First-principles data

| Formula | Space group | Case | Theory | Remark | Result | expt. |
|---|---|---|---|---|---|---|
| Ni5GeAl | No. 123 | - | AM05 | - | formation enthalpy -0.21 eV atom⁻¹ | - |
| Rb2NaRhI4Br2 | No. 12 | at p = 1 GPa | r2SCAN | - | V/N 35.0 Å³ per atom | - |
| Ti2Rh4SiGe | Cmmm | - | HISS | - | average DOS within approximately ±0.2 eV of the Fermi level 0.099 states/eV per atom | - |
| wurtzite CdTe | P63mc | +3% biaxial strain in the (11-20) plane, other dimensions held | HSE06 | - | mean nearest-neighbor separation 2.889 angstrom; shortest center-to-vertex distance in the Cd coordination polyhedron 2.889 angstrom; maximum distance from Cd to its first-shell neighbors 2.916 angstrom | - |
| Ir3PtGe4 | No. 123 | - | rVV10 | doubtful: it includes the strain energy of another functional's geometry | formation enthalpy 0.10 eV atom⁻¹ | - |
| NaLiIn2Te4 | No. 82 | - | LDA | - | V/N 34.0 Å³ per atom | - |
| AlB2 | No. 191 | - | HISS | without LO-TO splitting | highest-frequency Γ mode without LO–TO splitting 1041 1/cm | highest zone-centre phonon 980 cm⁻¹ (hexagonal AlB2-type, Raman scattering) |
| rock-salt CaO | - | biaxially strained by -1% in the (110) plane | PBEsol | - | computed bandgap energy 3.48 eV | unstrained CaO (rocksalt, Fm-3m): band gap 6.9 eV |
| Pb3Sn2SeTe4 | No. 107 | uniaxial strain ε = +2.4% along [100] | r2SCAN+rVV10 | - | V/N 32.6 Å³ per atom | - |
| In4GaP3As2 | No. 160 | uniaxial strain ε = -1.5% along [11-20] | N12 | - | E_strain 1.715 meV atom⁻¹; σ (uniaxial, tension positive) -1.417 GPa | - |
| WCu3 | No. 221 | constrained to the WRu3 lattice | PBEsol | - | total magnetic moment per atom 0.30 μB per atom | - |
| RePt8 | No. 139 | - | BEEF-vdW | - | formation enthalpy -0.03 eV atom⁻¹ | - |